Computed values

According to HSE06, CdCu$_2$SiSe$_4$ in P-42m, no. 111 has a calculated minimum direct energy gap of 1.42 eV. At the BSE on r²SCAN level, LuPrO$_3$ perovskite shows a linear dichroism in O K-edge XAS of 1.17 Mb and a Bethe-Salpeter exciton binding energy E$_b$ of the first O 1s absorption peak of 0.9 eV. At the HSE06 level, CdAgTlTe$_3$ in Cm, no. 8 shows a calculated bandgap energy of 0.24 eV. At the TASK level, gamma-GaSe shows a calculated E$_g$^dir − E$_g$ (TASK) of 0.05 eV. At the r2SCAN level, AlV$_2$C MAX phase shows an enthalpy of formation of -0.57 eV/atom. As measured, AlV2C (P63/mmc) has a formation enthalpy of -188 kJ/mol (give or take 0.037, at 298 K, from a reaction's equilibrium temperature). According to r²SCAN+rVV10, InSbSe in Pnma, no. 62 has a compression modulus of 29 GPa. At the r2SCAN level, WAs$_2$ in C2/m, no. 12 shows a superconducting gap variation over the Fermi surface (r2SCAN) of 69 %, a ξ$_{clean}$ (r²SCAN) of 220 nm, a London magnetic penetration depth of the defect-free crystal from r2SCAN of 80 nm, a λ⟨ω²⟩ (r2SCAN) of 165 meV² and a logarithmic average phonon frequency ω$_{log}$ of 14.6 meV. At the Boltzmann equation in the hybrid HSE06 level, In$_5$AgSe$_8$ in P-42m, no. 111 (temperature: 300) shows an average lattice thermal conductivity at 300 K from the Boltzmann transport equation (HSE06) of 2.53 W/mK, a κ$_L$ along the lowest-κ direction at 300 K (HSE06, BTE) of 1.42 W/mK, a lattice thermal conductivity anisotropy ratio κ$_{max}$/κ$_{min}$ at 300 K (BTE, HSE06) of 2.17, an average phonon broadening relative to mode frequency at 300 K from the BTE with the HSE06 hybrid functional of 1.95 % and a coherence (tunnelling) conductivity normalised to total κ$_L$ at 300 K (HSE06 + BTE) of 4.01 %. At the r2SCAN level, Ru$_2$Y$_5$ in C2/c, no. 15 shows an enthalpy of formation of -0.32 eV/atom. As measured, it has a formation enthalpy of -191.1 kJ/mol, or -0.2829 eV/atom (powder, direct synthesis calorimetry at 1473 K). At the r²SCAN+rVV10, for the best-conducting or the mean polarisation level, Ta$_2$Se in P4/nmm, no. 129 (remark: above a zero of ε1 at 0.88 eV that is too damped to count) shows an E$_{pl}$ of the lowest plasmon mode (best-conducting or average polarization) of 21.89 eV. At the Meep, on r²SCAN level, NiMn$_3$P$_2$ in P-62m, no. 189 shows a contrast of the reticle's dense line/space pattern of 96.6 % and a mask-induced best-focus difference between two pitches of 5.3 nm. At the r²SCAN+rVV10 level, the InLa$_2$Ge$_2$ (201) surface in P4/mbm, no. 127 shows a workfunction of 3.43 eV. At the r2SCAN level, SnPtTh in F-43m, no. 216 (temperature: 600, carriers: holes, doping: 19) shows a second-best-axis μ$_p$ at 600 K computed with AMSET of 149 cm²/Vs, a polar optical phonon (POP) fraction of intrinsic hole scattering at 600 K of 84 %, a hole POP scattering rate at 600 K (undoped crystal) of 18.2 per ps, a hole mobility at p = 10¹⁹ cm⁻³ and 600 K (AMSET) of 116 cm²/Vs, a σ (p = 10¹⁹ cm⁻³, 600 K, AMSET) of 186 S/cm and an AMSET best-axis power factor S²σ at optimal hole doping at 600 K of 156.1 μW/(cm K²). According to r²SCAN+rVV10, the Sc$_2$C$_3$N$_6$ (11-20) surface in R-3c, no. 167 has an E$_{surf}$ of 0.80 J/m². At the r²SCAN+rVV10 level, YZnAsO in P4/nmm shows a compression modulus of 86 GPa. At the isotropic Eliashberg theory in PBEsol, with spin-orbit coupling level, Nb$_2$Ta$_2$Ti in R-3m, no. 166 shows a superconducting critical temperature T$_c$ (isotropic Migdal–Eliashberg, SOC included) of 13.3 K.